Simulation summary

NaVSi2O6 (space group C2/c) was studied in r2SCAN, where its spin moment of V equals 1.50 μB.
Within r2SCAN, orthorhombic Au2V (space group Cmcm) is found to have a spin moment of V of 2.21 μB.
Within BEEF-vdW, C40 vanadium disilicide is found to have a spin moment of V of 0.00 μB.
Within r2SCAN, lacunar spinel V4GaSe8 (space group F-43m) is found to have a spin moment of V of 1.28 μB.
layered VLiO2 was studied in PBE+D3, where its spin moment of V equals 1.15 μB.
Within r2SCAN0, calcite-type vanadium borate is found to have a spin moment of V of 1.61 μB.
AlV4S8 (space group F-43m) was studied in r2SCAN0, where its spin moment of V equals 1.73 μB.
A15 SnV3 was studied in revPBE, where its spin moment of V equals 0.00 μB.
GaV4S8 (space group F-43m) was studied in r2SCAN+D3, where its spin moment of V equals 1.15 μB. Measurements on GaV4S8 (R3m) find an ordered moment of 0.3 μB (for V, the larger of two sites' moments, at 1.5 K, by neutron diffraction, on a powder).
Within r2SCAN+rVV10, Sr2(VO)3(SeO3)5 (space group Pnma) is found to have a spin moment of V of 0.70 μB.
Within OFR2, A15 vanadium-gallium is found to have a spin moment of V of 0.26 μB.
Within r2SCAN+D4, tetragonal pentavanadium trisilicide is found to have a spin moment of V of 0.00 μB.
Within revPBE+D3, D022 Pt3V (space group I4/mmm) is found to have a spin moment of V of 0.75 μB and a spin moment of Pt of 0.04 μB. In the lab, Pt3V (phase not stated) shows an ordered moment of 1 μB (for V, 1.7 K, atomically ordered).
Within PBE+U, Magnéli phase tetravanadium heptoxide is found to have a spin moment of V of 1.46 μB.
tetragonal SnVRh2 (space group I4/mmm) was studied in SCAN, where its spin moment of V equals 1.65 μB.
Within rev-vdW-DF2, orthorhombic V4KO10 (space group Cmcm) is found to have a spin moment of V of 0.19 μB.
Within revPBE, tetragonal V5Ge3 (space group I4/mcm) is found to have a spin moment of V of 0.00 μB.
Ru2VGe (space group Fm-3m) was studied in rVV10, where its spin moment of V equals 0.94 μB.
corundum-type vanadium sesquioxide (space group R-3c) was studied in vdW-DF2, where its spin moment of V equals 1.28 μB. In the lab, it shows an ordered moment of 1.2 μB (for V).
Magnéli phase V5O9 (space group P-1) was studied in rVV10, where its spin moment of V equals 1.22 μB.
rhombohedral VCl3 (vanadium(III) chloride) (space group R-3) was studied in HSEsol, where its spin moment of V equals 1.73 μB.
delta-vanadium nitride was studied in revPBE, where its spin moment of V equals 0.48 μB.
Within HSE06+D3, A15 V3Ge is found to have a spin moment of V of 1.27 μB.
Within rev-vdW-DF2, monoclinic V2NaO4 (space group C2/c) is found to have a spin moment of V of 0.00 μB.
1T-vanadium(II) chloride was studied in rev-vdW-DF2, where its spin moment of V equals 2.27 μB.
monoclinic V6O13 (hexavanadium tridecaoxide) (space group C2/m) was studied in BLYP, where its spin moment of V equals 0.77 μB and its spin moment of O equals 0.11 μB.
hexagonal Co3V (space group P63/mmc) was studied in HSE06, where its spin moment of V equals 2.43 μB and its spin moment of Co equals 2.13 μB.
MoPt2-type Pt2V was studied in vdW-DF3-opt2, where its spin moment of V equals 0.00 μB.
Within B3LYP, Heusler SnVNi2 (space group Fm-3m) is found to have a spin moment of V of 2.02 μB.
Within r2SCANh, D022 vanadium trialuminide (space group I4/mmm) is found to have a spin moment of V of 0.00 μB.
Within r2SCAN+D4, C15 HfV2 (space group Fd-3m) is found to have a spin moment of V of 1.04 μB.
Within LDA, Pb2(VO)3(SeO3)5 (space group Pnma) is found to have a spin moment of V of 0.61 μB.